DFT results

According to DFT-r2SCAN, HfTiGeSi$_{3}$ in C2 has a volume of 15.5 Å³/atom.
At the PBE0@PBE level, the (11-20) surface of BaMg$_{2}$P$_{2}$ in P-3m1 (13.2 Å thick film) shows a theoretical smallest direct gap of 2.914 eV.
At the HSE06@PBE level, HgZn$_{7}$S$_{8}$ in Pm shows a theoretical band gap of 2.42 eV.
According to PBE+D3(BJ), InAlSb$_{2}$ in I-42d has a shear modulus (Hill average) of 24.96 GPa, a Young's modulus (Hill average) of 63.81 GPa, an elastic constant C11 of 70.56 GPa, an elastic constant C12 of 36.64 GPa, an elastic constant C13 of 36.80 GPa and an elastic constant C33 of 70.44 GPa.
According to DFT-HSE06, HfGeZrTiO$_{8}$ in P2 has a theoretical band gap of 4.64 eV.
According to DFT-PBEsol, the (001) surface of SrSi2 in P4332 (6.5 Å film) has a surface energy of 0.95 J/m2.
At the DFT (LDA) level, the (001) surface of MnMoO$_{4}$ in P2/c (9.5 Å thick film) (remark: not the ground state) shows a magnetic moment of 0.52 μB/atom.
At the DFT-PBEsol level, the (110) surface of TiCo in Pm-3m (8.3 Å film) (remark: doubtful) shows a density of states within about 0.2 eV of the Fermi level of 0.894 states/eV per atom and a largest spin moment on one atom of 0.001 μB.
At the PET-OMat-S (machine-learned potential) level, Cd$_{4}$TeSe$_{3}$ in Pm-3m shows a volume of 25.1 Å³/atom.
According to RPBE, the (11-20) surface of In2AlP2As in P3m1 (4.2 Å film) (remark: doubtful: it includes the strain energy of another functional's geometry) has a surface energy of 0.39 J/m2.
At the DFT-PBE level, the (100) surface of MgCu2SnSe4 in C2/m (6.3 Å film) shows a surface energy of 0.28 J/m2.
At the LAK level, the (110) surface of Pb$_{3}$S$_{2}$Se in I4/mmm (9.0 Å thick film) shows an ionization potential of 4.49 eV.
According to DFT-PBEsol, the point defect S$_{Se}^{×}$ in Pb$_{2}$SSe in P4/nmm (32-atom supercell) has a mean outward shift of the defect site's first shell of neighbours of -0.048 Å and a largest shift of a host atom of 0.066 Å.
At the DFT-PBEsol level, Co$_{4}$HfZrSi$_{2}$Ge$_{2}$ in Amm2 shows a density of 8.598 g/cm³, a mean distance to the nearest neighbour of 2.360 Å, a lattice constant a of 5.289 Å, a lattice constant b of 5.293 Å, a lattice constant c of 9.754 Å and a mean distance from Si to its 5 nearest neighbours of 2.245 Å.
According to DFT-PBEsol, ScInGa2Al4O12 in Pm has a volume of 10.5 Å³/atom.
According to DFT-PBEsol, the (110) surface of full-Heusler MnNi$_{2}$Sb (4.2 Å thick film) has a density of states within about 0.2 eV of the Fermi level of 0.768 states/eV per atom, a spin polarisation near the Fermi level of -18.12 % and a largest spin moment on one atom of 3.793 μB.
At the DFT-PBEsol level, the (11-20) surface of Ga2NP in R3m (7.0 Å film) shows a surface energy of 0.56 J/m2.
According to DFT-PBEsol, MgCd$_{3}$ZnTe$_{5}$ in Cm has a lattice constant a of 7.830 Å, a lattice constant b of 4.521 Å and a lattice constant c of 18.69 Å.
According to DFT-PBE, the (11-20) surface of TiMoN2 in P-6m2 (8.7 Å film) has a mean distance to the nearest neighbour of 2.060 Å, a distance between the film's outermost nuclei of 7.257 Å and a shortest distance between two atoms of 1.947 Å.
At the r2SCAN+D4 level, Bi$_{2}$Sb$_{2}$STe$_{2}$Se$_{3}$ in Pm (remark: doubtful: it includes the strain energy of another functional's geometry) shows an energy of mixing from Bi2Sb2STe5 and Bi2Sb2SSe5 in the Pm structure of 10.28 meV/atom.
At the DFT (LDA) level, Sn$_{3}$GeI$_{8}$ in R-3m shows a bulk modulus of 17 GPa.
At the PBE+D3(BJ) level, In$_{2}$Ga$_{2}$SSe$_{3}$ in P3m1 (at a (0001) biaxial strain of -0.5%) shows a lattice constant a of 3.822 Å and a lattice constant c of 16.32 Å.
According to DFT (LDA), the (010) surface of Ir$_{5}$CoAl$_{6}$ in Cmmm (19.1 Å thick film) (remark: doubtful: it includes the strain energy of another functional's geometry) has a surface energy of 2.37 J/m2.
At the HSE06@PBE level, a freestanding sheet of α-MoTe$_{2}$ (1 monolayer) shows an electron affinity of 3.33 eV. When MoTe2 (P63/mmc) is measured, the electron affinity is 4.14 eV (film, 5.6 nm, UPS valence edge combined with the Tauc gap).
According to DFT-PBEsol, the point defect Ni$_{Pt}$ in RhPt in R-3m (doped with 6.25% nickel) has a density of states within about 0.4 eV of the Fermi level of 1.564 states/eV per atom.
At the MACE-MPA-0 (machine-learned potential) level, the point defect V$_{Ru}^{×}$ in TiTaRu$_{2}$ in Fm-3m (32-atom supercell, referenced to the pure elements) shows a formation energy of 2.02 eV.
At the revPBE level, the (110) surface of NiCuSi in F-43m (3.8 Å thick film) shows a theoretical band gap of 0.00 eV.
According to DFT-PBE, SnHf$_{3}$O$_{8}$ in Immm has a density of 8.449 g/cm³, a mean distance to the nearest neighbour of 2.097 Å, a lattice constant a of 6.479 Å, a lattice constant b of 6.870 Å, a lattice constant c of 6.907 Å and a mean distance from Hf to its 4 nearest neighbours of 2.101 Å.
At the DFT-PBEsol level, the point defect V$_{Pd}^{×}$ (4-fold site) in Pd$_{6}$Si$_{2}$Ge in P3 (27-atom supercell, referenced to the pure elements) shows a formation energy of 1.61 eV.
At the DFT (LDA) level, the (001) surface of CaC2 in I4/mmm (9.5 Å film) shows an ionization potential of 6.03 eV.
At the SevenNet-l3i5 (machine-learned potential) level, the point defect V$_{Li}^{×}$ (13-fold site) in Li$_{2}$Si in R-3m (supercell size: 24 atoms, chemical potential limit: Si-rich) shows a formation energy of 0.95 eV.
At the rev-vdW-DF2 level, GaAl2 in Immm shows a theoretical band gap of 0.00 eV.